formula  symmetry  theory  atomic volume [Å3/atom]  lab value
ordered Al0.25In0.75Sb  P-43m, cubic  MACE-MPA-0 (machine-learned potential)  34.4  -
beta-O7Si2Y2  C2/m, monoclinic  MACE-MPA-0 (machine-learned potential)  13.5  volume = 12.92 Å³/atom (280 K, diffraction)